GdCrO4 [I41/amd], (110) surface, 10.1 Å film; HSE12s; maximum atom-resolved spin moment: 6.957 Bohr magnetons
double perovskite Ba$_2$FeWO$_6$ [Fm$\bar{3}$m, cubic]; r2SCAN+rVV10; maximum atom-resolved spin moment: 3.760 Bohr magnetons; vs experimental value: Ba2FeWO6 (I4/m): ordered moment = 3.49 μB (for Fe, 10 K, neutron powder diffraction)
SrNi$_2$F$_6$ [P$\bar{3}$1m, trigonal]; HSE06; maximum atom-resolved spin moment: 1.799 Bohr magnetons
CuBiO$_3$, thin (100)-oriented layer, ≈10-Å-thick layer with the outermost Bi substituted by P, indices in the ordered crystal's lattice basis; r²SCAN (remark: doubtful: the cell isn't fully relaxed); maximum atom-resolved spin moment: 0.673 Bohr magnetons
Ba$_2$NCl [R$\bar{3}$m, rhombohedral], substitutional O impurity at the Cl site (O$_{\mathrm{Cl}}$), doped with 14.3% oxygen; HSE06 (remark: doubtful: differences from other cells or methods may come from unequal k-meshes, smearings or other settings); maximum atom-resolved spin moment: 0.466 Bohr magnetons
Cs2NaTiCl6 [Fm-3m], (110) surface, 7.3 Å film; HSE06; maximum atom-resolved spin moment: 0.859 Bohr magnetons
MoTlOI$_4$ [C2, monoclinic], 2D form, 1 monolayer; HSE06 (remark: not the ground state); maximum atom-resolved spin moment: 0.508 Bohr magnetons
BaNi$_4$O$_8$ [R$\bar{3}$m, rhombohedral], substitutional Mn impurity at the Ni site (Mn$_{\mathrm{Ni}}$) (site 1 of 2), site fraction 1/8; HSE06 (remark: doubtful: the cells may be in different spin or electronic states, so their differences needn't come from the stated change); maximum atom-resolved spin moment: 2.740 Bohr magnetons
CeCoSb$_2$ [P4/nmm, tetragonal], (100) facet, 4.3 Å thick; r²SCAN; maximum atom-resolved spin moment: 0.053 Bohr magnetons
CuC4N2H4Cl2 [C2/m]; PBEsol+SOC; maximum atom-resolved spin moment: 0.512 Bohr magnetons; largest magnitude of the atomic orbital moment μ$_L$: 0.020 Bohr magnetons
iron difluoride (FeF$_2$) [C2/m, monoclinic], (110) facet, 3.7 Å thick; r²SCAN (remark: not the ground state); maximum atom-resolved spin moment: 3.892 Bohr magnetons
vanadium trichloride (VCl$_3$) [P$\bar{3}$1m, trigonal], 2D form, thickness of 2 layers; HSE06+D3; maximum atom-resolved spin moment: 1.888 Bohr magnetons
SrCa2Te3 [P-3m1], P substituting for Te (next to 6 Ca), 16.7% P; DSH (remark: doubtful: differences from other cells or methods may come from unequal k-meshes, smearings or other settings); maximum atom-resolved spin moment: 0.632 Bohr magnetons
indium gallium zinc oxide (InGaZnO$_4$) [R3m, rhombohedral], substitutional Re impurity at the Ga site (Re$_{\mathrm{Ga}}$), site fraction 1/4; optB88-vdW (remark: doubtful: differences from other cells or methods may come from unequal k-meshes, smearings or other settings); maximum atom-resolved spin moment: 2.721 Bohr magnetons
BaVRuO6 [P312], (11-20) surface, 5.1 Å film; r2SCAN+D3(BJ)-ATM (remark: not the ground state); maximum atom-resolved spin moment: 0.454 Bohr magnetons
Li$_2$OsCl$_6$ [R$\bar{3}$, rhombohedral], 2D form, 1 monolayer; HSE06; maximum atom-resolved spin moment: 1.426 Bohr magnetons
copper(II) metasilicate (CuSiO$_3$) [Pmma, orthorhombic]; vdW-DF-cx (remark: not the ground state); maximum atom-resolved spin moment: 0.001 Bohr magnetons
KNaEuNbO5 [P4/nmm]; PBEsol+SOC (remark: doubtful); maximum atom-resolved spin moment: 5.975 Bohr magnetons; largest magnitude of the atomic orbital moment μ$_L$: 0.835 Bohr magnetons
Pb$_2$FeBiO$_6$ [C2/m, monoclinic], (010) facet, 8.5 Å thick; LDA (remark: not the ground state); maximum atom-resolved spin moment: 3.787 Bohr magnetons
Cs$_2$Sb [Pnma, orthorhombic], neutral vacancy on the Cs sublattice (V$_{\mathrm{Cs}}$) (11-fold site), supercell of 48 atoms; r²SCAN (remark: doubtful: the result may have an error that comes from the set-up or the analysis); maximum atom-resolved spin moment: 0.063 Bohr magnetons
NiC$_2$N$_2$Se$_2$ [C2/m, monoclinic]; HSE06; maximum atom-resolved spin moment: 1.530 Bohr magnetons
Cs2MoOF5 [I4mm], (100) surface, 12.9 Å film; r²SCAN; maximum atom-resolved spin moment: 0.534 Bohr magnetons
NaMnCl3 [R-3], (10-11) surface, 16.2 Å film; r²SCAN (remark: doubtful: the result may have an error that comes from the set-up or the analysis); maximum atom-resolved spin moment: 4.564 Bohr magnetons
HfV$_2$SnS$_8$ [Pm, monoclinic], 2D form, thickness of 2 layers; HSE06+D3(BJ); maximum atom-resolved spin moment: 1.141 Bohr magnetons
K$_6$Fe$_2$O$_5$ [Cm, monoclinic]; PBEsol+U; maximum atom-resolved spin moment: 3.487 Bohr magnetons
Cu$_2$CoBr$_4$ [I$\bar{4}$2m, tetragonal], (101) facet, 9.9 Å thick; HSE06; maximum atom-resolved spin moment: 2.645 Bohr magnetons
UFeAs$_2$ [P4/nmm, tetragonal], (100) facet, 5.9 Å thick; PBEsol (remark: doubtful); maximum atom-resolved spin moment: 1.431 Bohr magnetons
LiGdO$_2$ [Pnma, orthorhombic], (100) facet, 11.3 Å thick; r²SCAN; maximum atom-resolved spin moment: 6.748 Bohr magnetons
InNiO$_3$ [R3c, rhombohedral], (11$\bar{2}$0) facet, 7.8 Å thick; r²SCAN; maximum atom-resolved spin moment: 1.055 Bohr magnetons
Ca$_2$CrNbO$_6$ [P2$_1$/c, monoclinic]; r²SCAN (remark: not the ground state); maximum atom-resolved spin moment: 2.506 Bohr magnetons
TaMo2CrN2 [P4mm]; HSE06 (remark: doubtful); maximum atom-resolved spin moment: 2.745 Bohr magnetons
Ba$_3$Fe$_2$O$_5$Br$_2$ [I2$_1$3, cubic]; r²SCAN (remark: not the ground state); maximum atom-resolved spin moment: 3.800 Bohr magnetons